When orthorhombic Ge₁₁As₉ (space group Pnnm, #58) is calculated with DFT (r2SCAN), the formation energy is 0.0 eV/atom. When cubic Nd₃AcCu₄O₁₂ (space group Im-3, #204) is calculated with DFT (r2SCAN) (remark: 4f moments left out), the magnetic moment is 0.0 μB/atom. We ran hybrid DFT (HSE06) on orthorhombic W₃TeS₅ (space group Pnma, #62) and found that its calculated band gap is 1.6 eV. When cubic TcAs (space group P2₁3, #198) (elements: metals) is calculated with DFT (r2SCAN), the energy of the cheapest swap of two unlike atoms is 3.27 eV. We ran DFT (r2SCAN) on orthorhombic TiMo₃C₃ (space group Pmma, #51) and found that its density is 7.90 g/cm³, its energy above competing phases is 87 meV/atom, its cohesive energy is 6.68 eV/atom and its states at Fermi level is 0.46 per eV per atom. When monoclinic BiBO₃ (space group Cc, #9) is calculated with HSE06 with spin-orbit coupling, the excess of the least direct gap over the band gap by HSE06 with spin-orbit coupling is 0.12 eV and the narrowing of HSE06's band gap by spin-orbit coupling is 0.70 eV. In experiments on Ta2B (I4/mcm), the volume is 13.56 Å³/atom (diffraction). We ran DFT (r2SCAN) on Ta2B (space group P-3m1) and found that its volume is 15 Å³/atom. When BaSi2Te5 (space group Fd-3m) is calculated with DFT (r2SCAN), the formation energy is -0.6 eV/atom. When a (001)-oriented surface of tetragonal TaW₂Pt (space group P4/nmm, #129) is calculated with RPBE, the adsorption energy of whole H2O in RPBE is -0.18 eV. We ran DFT (r2SCAN) on triclinic SrLa₁₂Sn₂TcO₂₄ (space group P1, #1) and found that its volume is 17 Å³/atom. We ran DFT (r2SCAN) on SrCa3Ni13 (space group R3m) and found that its formation energy is 0.0 eV/atom. When a (011)-oriented surface of monoclinic CaMgHf₂N₄ (space group P2/c, #13) is calculated with DFT (r2SCAN), the surface energy is 1.3 J/m2. We ran hybrid DFT (HSE06) on monoclinic Pb₃HfO₈ (space group P2, #3) and found that its calculated least direct gap is 1.82 eV. We ran DFT (r2SCAN) on rhombohedral SrZrN₂ (space group R-3m, #166) (no spin) and found that its formation energy is -1.6 eV/atom. When the (110) surface of Y5Ni10Al2 (space group Imm2) (no spin) is calculated with DFT (r2SCAN), the work function is 3.5 eV. We ran DFT (r2SCAN) on a (100)-oriented surface of orthorhombic YZr₂V₃N₃ (space group Pmm2, #25) and found that its surface energy is 1.2 J/m2. We ran DFT (r2SCAN) on cubic Ni₂₀Ga₃B₆ (space group Fm-3m, #225) and found that its calculated band gap is 0.0 eV. When a (203)-oriented surface of monoclinic Gd₂GaHf₃N₃ (space group C2/m, #12) is calculated with DFT (r2SCAN), the surface energy is 1.8 J/m2. We ran DFT (r2SCAN) on trigonal CaCd₂Si₂I₆F₈ (space group P-3, #147) and found that its density is 3.56 g/cm³, its energy above competing phases is 34 meV/atom and its cohesive energy is 3.75 eV/atom. When alpha-Sr3(PO4)2 (space group R-3m) is calculated with HSE06, of the electrons alone, at long wavelengths, the birefringence is 0.008 and the refractive index is 1.696. We ran DFT (r2SCAN) on ScNi3B2 (space group P6/mmm) and found that its bulk modulus is 219 GPa. We ran DFT (r2SCAN) on a (101)-oriented surface of monoclinic LiCuMgSnS₄ (space group Pc, #7) and found that its surface energy is 0.5 J/m2. When cubic Ti₂C (space group Fd-3m, #227) is calculated with DFT (r2SCAN), the density is 4.47 g/cm³, the energy above competing phases is 5 meV/atom, the cohesive energy is 6.41 eV/atom and the states at Fermi level is 0.38 per eV per atom. When monoclinic Zn₃BeO₄ (space group Cm, #8) is calculated with hybrid DFT (HSE06), the formation energy is -1.8 eV/atom. When orthorhombic Co₂(TeO₃)F₂ (space group Pnma, #62) is calculated with r²SCAN+U, the magnetic moment is 0.0 μB/atom. We ran DFT (r2SCAN) on Sc3O4F (space group C2/m) and found that its magnetic moment is 0.0 μB/atom. We ran r²SCAN+rVV10 on orthorhombic AcCdSbSe (space group Pmmn, #59) and found that its density is 7.12 g/cm³, its energy above competing phases is 99 meV/atom, its cohesive energy is 3.90 eV/atom and its states at Fermi level is 0.09 per eV per atom. We ran DFT (r2SCAN) on a (001)-oriented surface of orthorhombic CoPt (space group Cmcm, #63) and found that its surface energy is 2.0 J/m2. We ran DFT (r2SCAN) on a neutral O-site vacancy in rhombohedral BiSc(BO₃)₂ (space group R-3, #148) (O-rich) and found that its formation energy is 6.0 eV. When Hf5Ge3 (space group P63/mcm) is calculated with DFT (r2SCAN), the mean energy of a set of vacancies is 1.96 eV. When a Cu interstitial defect in triclinic Rb₇LiHf₂₂Te₄₈ (space group P1, #1) is calculated with r²SCAN+rVV10 (remark: may include the filling of a band), the binding energy of one added Cu atom is 0.04 eV. We ran DFT (r2SCAN) on monoclinic La₂TiVO₆ (space group P2₁/c, #14) and found that its largest atomic moment is 1.89 μB, its magnetisation is 0.00 T and its lead of parallel spins over the best other order is -41 meV per magnetic atom.